Calculated properties

Compound  Space group  System  Functional  Result  measured
Ga₄AsN₃  P4̄3m, #215  -  LDA  min. optical phonon freq. at Γ (imag. as negative) 130.7 cm-1  -
Zn₆SSe₅  P3m1, #156  -  PBEsol  min. optical phonon freq. at Γ (imag. as negative) 32.74 cm-1  -
AlBNP  P3m1, #156  -1% biaxial strain in the (0001) plane  PET-OMat-S (machine-learned potential)  min. optical phonon freq. at Γ (imag. as negative) 173.7 cm-1  -
ordered Hg₀.₅Zn₀.₅S₀.₅Te₀.₅  R3m, #160  -  PET-OMat-S (machine-learned potential)  min. optical phonon freq. at Γ (imag. as negative) 22.19 cm-1  -
KScO₂  R3̄m, #166  -1.6% biaxial strain in the (0001) plane  MACE-MPA-0 (machine-learned potential)  min. optical phonon freq. at Γ (imag. as negative) 115.7 cm-1  -
rutile hafnium oxide  -  -  MACE-MPA-0 (machine-learned potential)  min. optical phonon freq. at Γ (imag. as negative) 96.45 cm-1  -
GaS (gallium(II) sulfide)  -  two-dimensional structure, +4.8% biaxial strain in its plane  PBEsol+D3(BJ)  min. optical phonon freq. at Γ (imag. as negative) 70.01 cm-1  -
hcp cobalt  P6₃/mmc, #194  -  MEAM (force field)  min. optical phonon freq. at Γ (imag. as negative) 157.4 cm-1  -
ZrSi2C3  P63mc  -  PBEsol  min. optical phonon freq. at Γ (imag. as negative) -46.76 cm-1  -
GeHfO₄  Cmmm, #65  -  PBE  min. optical phonon freq. at Γ (imag. as negative) 138.1 cm-1; direction-averaged optical dielectric constant 4.709  -
MgFeF₄  Cmmm, #65  -2.25% uniaxial strain along [001], other dimensions held  PET-OMat-S (machine-learned potential)  min. optical phonon freq. at Γ (imag. as negative) 29.08 cm-1  -
Li₂NbSbO₆  R3̄, #148  on the lattice of Li2NbBiO6  PBE  min. optical phonon freq. at Γ (imag. as negative) 127.7 cm-1  -
AgKTa2S6  Cmmm  -  PET-MAD-S 1.6 (machine-learned potential)  min. optical phonon freq. at Γ (imag. as negative) -121.3 cm-1  -
rock salt lead selenide  Fm3̄m, #225  -2% biaxial strain in the (111) plane  PBEsol  min. optical phonon freq. at Γ (imag. as negative) 55.91 cm-1  -
TlGaPAs  R3m, #160  -  PET-OMAD-S (machine-learned potential)  min. optical phonon freq. at Γ (imag. as negative) 41.45 cm-1  -
GeSi3  P-4m2  -4.5% biaxial strain in the (001) plane  Tersoff (force field)  min. optical phonon freq. at Γ (imag. as negative) 210.9 cm-1  -
ordered Si₀.₅Sn₀.₅  P6₃/mmc, #194  -  PET-OMAD-S (machine-learned potential)  min. optical phonon freq. at Γ (imag. as negative) 38.42 cm-1  -
ZrO₂ (zirconia)  Pnma, #62  -  PBE  min. optical phonon freq. at Γ (imag. as negative) 21.13 cm-1; direction-averaged optical dielectric constant 3.219; orientationally averaged refractive index in the long-wavelength limit 1.794  ZrO2 (phase not stated): electronic permittivity 4.8 (from refractive index squared), refractive index 2.1 (at 633 nm)
Si₂N₂O (disilicon dinitride oxide)  Cmc2₁, #36  +1.2% biaxial strain in the (010) plane  PBEsol  min. optical phonon freq. at Γ (imag. as negative) 171.5 cm-1; direction-averaged optical dielectric constant 3.392; orientationally averaged refractive index in the long-wavelength limit 1.842  unstrained Si2N2O (Cmc21): refractive index 1.855 (at 589 nm, middle principal value)
ordered ZnMnAs₀.₅Sb₀.₅  P4mm, #99  -  PET-OMat-S (machine-learned potential)  min. optical phonon freq. at Γ (imag. as negative) 49.06 cm-1  -
Mn3Ru3Sn2  P4mm  -  PET-OMat-S (machine-learned potential)  min. optical phonon freq. at Γ (imag. as negative) 85.42 cm-1  -
ZrBeSi  P6₃/mmc, #194  -1% biaxial strain in the (11-20) plane  PET-MAD-S 1.6 (machine-learned potential)  min. optical phonon freq. at Γ (imag. as negative) 184.4 cm-1  -
ordered In₀.₅Ga₀.₅N  P4̄m2, #115  -  PBE  min. optical phonon freq. at Γ (imag. as negative) 143.3 cm-1  -
ordered InSb₀.₇₅P₀.₂₅  P4̄3m, #215  -  MACE-MPA-0+D3(BJ) (machine-learned potential)  min. optical phonon freq. at Γ (imag. as negative) 38.73 cm-1  -